According to r2SCAN, Sc2Ru3Pt in R-3m has a calculated band gap of 0.00 eV.
At the HSE06 level, Pb2Fe2OS2F2 in I4/mmm ((001)-plane biaxial strain: -3%, cell clamped out of plane) (remark: doubtful) shows a calculated band gap of 1.25 eV.
At the rMS-RPBEl level, Li4CuNBrCl in Imm2 ((010)-plane biaxial strain: +1%, cell clamped out of plane) shows a calculated band gap of 1.48 eV.
At the HSE06 level, Zr3Sc3Ru2Pd4 in I4/mmm shows a calculated band gap of 0.00 eV.
In experiments on Cs3Bi2Cl9 (Pnma), the optical gap is 3.28 eV (spectroscopic ellipsometry). According to WC, trigonal cesium nonachlorodibismuthate has a calculated band gap of 3.09 eV.
At the vdW-DF-cx level, ZnN6 in C2 (+3% strain along [100], no Poisson relaxation) shows a calculated band gap of 3.59 eV.
According to WC, perovskite Ti3AlC (+2.25% [110] uniaxial strain) has a calculated band gap of 0.00 eV.
According to LDA, KNaAl2Si2 in P4mm has a calculated band gap of 0.00 eV.
At the PBEsol level, potassium orthovanadate in I-42m shows a calculated band gap of 3.74 eV.
In experiments on ZnS (β (cubic)), the band gap is 3.6 eV (direct). At the r²SCAN+D3(BJ)-ATM level, 9R-ZnS in R3m shows a calculated band gap of 2.80 eV.
According to r²SCAN50, SrTa2S5O in Cm (+2% uniaxial strain along [001], other dimensions held) has a calculated band gap of 4.48 eV.
At the optB88-vdW level, NbAuAl2 in P4/mmm (+2% biaxial strain in the (100) plane, other dimensions held) shows a calculated band gap of 0.00 eV.
According to HSE06, ZrHf2SSe5 in P3m1 (-1.5% [11-20] uniaxial strain) has a calculated band gap of 0.88 eV.
According to LDA, SiGe2 in Cm has a calculated band gap of 0.45 eV.
At the MGGAC level, CdSnSiO5 in C2/c (at 4 GPa) shows a calculated band gap of 3.67 eV.
According to HSE06+D3, SiSSe in C2/m (ε_biax = -4.5% in the (001) plane) has a calculated band gap of 3.28 eV.
As measured, Ga0.25Al0.75As (alloy, F-43m) has a band gap of 2.0 eV (300 K, indirect, Schottky barrier photoresponse). At the MN15 level, GaAl3As4 in Pmm2 shows a calculated band gap of 3.14 eV.
At the PBEsol level, CuIn2Sn2 in Fmm2 shows a calculated band gap of 0.00 eV.
At the OFR2 level, HfNbMo2 in Pm (constrained to the TiNbMo2 lattice) shows a calculated band gap of 0.00 eV.
At the LDA level, MnGaGe in P4/nmm (-2.4% uniaxial strain along [100]) shows a calculated band gap of 0.00 eV.
At the HSE06 level, LaCuSe2 in Pmma shows a calculated band gap of 0.82 eV.
According to evGW@r²SCAN, lead zirconate in R-3c (constrained to the BaZrO3 lattice) has a calculated band gap of 3.50 eV.
At the TASK level, NaAgZnSiTe4 in I-4 shows a calculated band gap of 2.41 eV.
At the PBEsol+SOC level, Ba2LaRuO6 in R-3 (remark: not the ground state) shows a calculated band gap of 0.15 eV.